NiSe2 (C2/m), +1.2% biaxial strain in the (001) plane by HSE12 -> calculated E_g 0.00 eV
rock-salt GaTe, +0.75% uniaxial strain parallel to [001] by rSCAN -> calculated E_g 0.00 eV; vs experimental value: unstrained GaTe (layered, C2/m): band gap 1.66 eV (300 K)
AlNa3F6 (I4/mmm) by DFT-HSE06 -> calculated E_g 7.37 eV
rhombohedral LaAlO3 (R-3c), +1% biaxial strain in the (10-10) plane by DFT-PBEsol -> calculated E_g 3.76 eV; vs experimental value: unstrained LaAlO3 (R-3c): band gap 5.6 eV (single crystal, optical measurement)
Mo2Ta5 (C2/m) by DFT (LDA) -> calculated E_g 0.00 eV
alpha-O by DFT (LDA) -> calculated E_g 1.20 eV
Bi2Sb2STe5 (P2/m) by PBEsol+D3(BJ) (remark: doubtful: the gap is so narrow that the bands may be crossed or inverted) -> calculated E_g 0.07 eV
Ni2La2O7 (Fd-3m) by WC (remark: doubtful: the gap is so narrow that the bands may be crossed or inverted) -> calculated E_g 0.08 eV